Calculated properties

Q: What does GGA-PBEsol give for orthorhombic Hf3NbO8 in C222 (+1.6% strain applied along the [100] axis)?
A: The theoretical band gap is 0.00 eV.

Q: What does DFT-LDA give for hexagonal ordered W0.5Mo0.5O2 in P-6m2 (+1% strain applied along the [1-100] axis)?
A: The volume per atom is 10.8 Å³ per atom.

Q: What does GGA-PBEsol give for 1T-VTe2 in P-3m1?
A: The volume per atom is 23.7 Å³ per atom.
In the lab, VTe2 (C2/m) shows a volume of 24.47 Å³/atom (diffraction).

Q: What does SCAN give for Mn3Ge in Pm-3m?
A: The theoretical band gap is 0.00 eV.
As measured, Mn3Ge (phase not stated) has a band gap of 0 eV (a metal, no gap).

Q: What does PET-OMAD-S (machine-learned potential) give for SnSe in F-43m?
A: The volume per atom is 36.7 Å³ per atom.
Measurements on SnSe (Fm-3m) find a volume of 27.27 Å³/atom (diffraction).

Task: estimate the GGA-PBE result for orthorhombic ordered Hf0.25Zr0.5Ti0.25O2 in C222.
Answer: theoretical band gap 2.92 eV

Q: What does DFT-LDA give for Rb12IClBr10 in C2/m?
A: The theoretical band gap is 3.39 eV.

Task: estimate the GGA-PBEsol result for monoclinic TiSiN2O in Cc ((001) biaxial strain, ε∥ = +2.4%, ε⊥ = 0).
Answer: lowest Γ-point phonon frequency excluding acoustic modes (imaginary reported as negative) 161.1 1/cm

Q: What does GGA-PBE give for a free-standing 2D crystal of MnCu2Br6 (in-plane strain: +0.75%, biaxial)?
A: The largest atomic spin magnetic moment is 3.370 μB, the ΔE vs. the undeformed cell is 0.169 meV atom⁻¹ and the average in-plane stress (tensile positive) is 0.137 N/m.

Q: What does GGA-PBEsol give for orthorhombic NiCoMn2 in Pmmm (-1.5% equibiaxial strain in (001))?
A: The theoretical band gap is 0.00 eV.

Q: What does r²SCAN give for rhombohedral ordered Hf0.5Zr0.5Se2 in R-3m?
A: The volume per atom is 22.3 Å³ per atom.

Task: estimate the GGA-PBEsol result for W3GeSi5 in Fmm2 (at 5 GPa).
Answer: longest Ge bond length in the first coordination shell 2.636 Å and dilatation ΔV/V -2.104 %